* Cs3Nb2AsSe11 (space group Cc): vdW-DF3-opt2 volume 30.7 A^3/atom; vs experiment: volume = 31.08 Å³/atom (diffraction)
* face-centered cubic lead: optB88-vdW shear modulus (isotropic average) 11.3 GPa, polycrystalline Young's modulus E 31.1 GPa, Poisson coefficient ν in the isotropic approximation 0.377, elastic modulus C$_{11}$ 49.9 GPa, elastic modulus C$_{12}$ 38.4 GPa, elastic modulus C$_{13}$ 38.4 GPa; vs experiment: shear modulus = 5.59 GPa (fcc), Young's modulus = 16 GPa (thin rod), Poisson's ratio = 0.431, C11 = 48.8 GPa (single crystal, 293 K, isothermal), C12 = 41 GPa (fcc, single crystal)
* γ-copper(I) bromide: r²SCAN volume 22.6 A^3/atom; vs experiment: volume = 23.03 Å³/atom (diffraction)
* scheelite-type lead tungstate (space group No. 88): GGA-PBEsol length of lattice vector a 5.458 Å, unit-cell edge length c 11.936 Å; vs experiment: a = 5.47, c = 12.063 Å (290 K, diffraction)